Q: What does Stillinger-Weber (force field) give for Cd3Hg3Se2Te4 (P3m1)?
A: The C44 is 17.16 GPa, the VRH Poisson's ratio is 0.316, the polycrystalline longitudinal sound velocity is 3.189 km s⁻¹, the transverse sound velocity v_t of the polycrystalline aggregate is 1.655 km s⁻¹ and the Debye temperature derived from elastic moduli is 174.2 K.

Q: What does HSE06 hybrid DFT give for Al3As2Sb (Imm2) (ε_[100] = +1.6%, uniaxial)?
A: The calculated E_g^dir is 1.846 eV.

Task: estimate the r2SCAN+rVV10 result for YSc2InN4 (yttrium scandium indium nitride) (I4/mmm) (under +6.75% shear between [110] and [001]).
Answer: CBM effective mass 0.35 m_e

Q: What does PBE+U give for Fe7PbO12 (C2/m)?
A: The total magnetic moment per atom is 0.29 μ_B/atom.

Task: estimate the GW (G0W0 from PBEsol) result for Ga2AlAs3 (gallium aluminum arsenide) (Imm2).
Answer: calculated E_g^dir 1.683 eV

Experimentally, HfC (Fm-3m) has a shear modulus of 193 GPa (B1 NaCl), a Young's modulus of 480 GPa (ceramic), a C11 of 500 GPa, a C12 of 114 GPa (B1 NaCl, 298 K) and a C44 of 180 GPa (B1 NaCl, 298 K).
Q: What does DFT (PBE) give for rock-salt HfC (Fm-3m)?
A: The average DOS within approximately ±0.2 eV of the Fermi level is 0.140 states/eV per atom, the Voigt–Reuss–Hill shear modulus is 182.4 GPa, the Young's modulus (Voigt–Reuss–Hill average) is 436.2 GPa, the C11 is 508.0 GPa, the C12 is 104.7 GPa and the C44 is 170.5 GPa.

Measurements on LiNbO3 (R-3c) find a volume of 10.29 Å³/atom (diffraction).
Q: What does PET-OMat-S (machine-learned potential) give for paraelectric LiNbO3 (R-3c)?
A: The volume per atom is 11.1 Å³ per atom.

Q: What does DFT (PBE) give for ScLaBiAlO6 (R3)?
A: The ρ_calc is 6.309 g/cm³, the mean nearest-neighbor separation is 2.070 Å, the cell parameter a is 5.703 Å, the lattice constant c is 14.46 Å and the avg. NN distance at the La site (6 neighbors) is 2.478 Å.

Task: estimate the DFT (PBEsol) result for CrWMo2O12 (chromium tungsten molybdenum oxide) (Imm2).
Answer: volume per atom 13.8 Å³ per atom

Q: What does HSE06 hybrid DFT give for SnTiI8 (tin titanium iodide) (P2)?
A: The calculated E_g^dir is 1.299 eV.

Q: What does DFT (PBEsol) give for CrGeO3 (R-3) (remark: doubtful: it relaxed to a cell whose proportions differ from the given one's by over 8%)?
A: The calculated E_gap is 0.00 eV.

Task: estimate the DFT-LDA result for Ni2PAs (P-6m2) (+2% biaxial strain in the (0001) plane).
Answer: average DOS within approximately ±0.2 eV of the Fermi level 0.550 states/eV per atom, strain energy per atom 9.140 meV atom⁻¹ and mean in-plane normal stress in the tension-positive convention 5.364 GPa

Q: What does DFT-LDA give for Pt5SbSi (P4/mmm)?
A: The average DOS within approximately ±0.2 eV of the Fermi level is 0.462 states/eV per atom.

Q: What does PET-MAD-S 1.6 (machine-learned potential) give for In2Ga2As3Sb (Pm)?
A: The formation energy per atom is -0.33 eV/atom.

Q: What does PET-OMat-S (machine-learned potential) give for Lu2Ru3Fe3Si4 (lutetium ruthenium iron silicide) (P2/m) (remark: without LO-TO splitting)?
A: The highest optical phonon frequency at Γ is 463 cm-1.

Q: What does r2SCAN meta-GGA give for antiperovskite Mn3GaC (Pm-3m) (spins alternating (111) planes)?
A: The calculated E_gap is 0.00 eV.

Q: What does PBE0@PBE give for a 2D sheet of InSe (indium selenide)?
A: The calculated E_g^dir is 3.404 eV.

Q: What does r2SCAN meta-GGA give for ThP2C (R-3m) (at the lattice parameters of ThB2C)?
A: The average DOS within approximately ±0.4 eV of the Fermi level is 0.365 states/eV per atom.

In experiments on CsSnI3 (Pnma), the volume is 43.59 Å³/atom (300 K, diffraction).
Q: What does DFT (PBEsol) give for α-CsSnI3 (Pm-3m)?
A: The volume per atom is 46.7 Å³ per atom.

Task: estimate the PET-OMat-S+D3(BJ) (machine-learned potential) result for ordered W0.5Mo0.5Se2 (Pmmn).
Answer: volume per atom 19.9 Å³ per atom

Task: estimate the DFT (PBE) result for Sr5Si3 (I4/mcm) (+1.5% biaxial strain in the (001) plane) (remark: doubtful).
Answer: average DOS within approximately ±0.4 eV of the Fermi level 0.491 states/eV per atom

Q: What does PET-OMat-S (machine-learned potential) give for intermetallic TiCo2Hg (Fm-3m) (at the lattice parameters of TiCo2Sn)?
A: The Voigt–Reuss–Hill shear modulus is 39.81 GPa, the Young's modulus (Voigt–Reuss–Hill average) is 109.7 GPa, the C11 is 180.6 GPa, the C12 is 133.4 GPa, the C44 is 56.53 GPa and the VRH Poisson's ratio is 0.377.

Q: What does DFT (PBEsol) give for SnF2 (Fm-3m)?
A: The E − E(P41212) is 51.61 meV atom⁻¹.

Task: estimate the r2SCAN meta-GGA result for YAlO3 (yttrium aluminum oxide) (R-3c) ((0001) in-plane biaxial strain of +0.75%) (remark: without LO-TO splitting).
Answer: highest optical phonon frequency at Γ 769 cm-1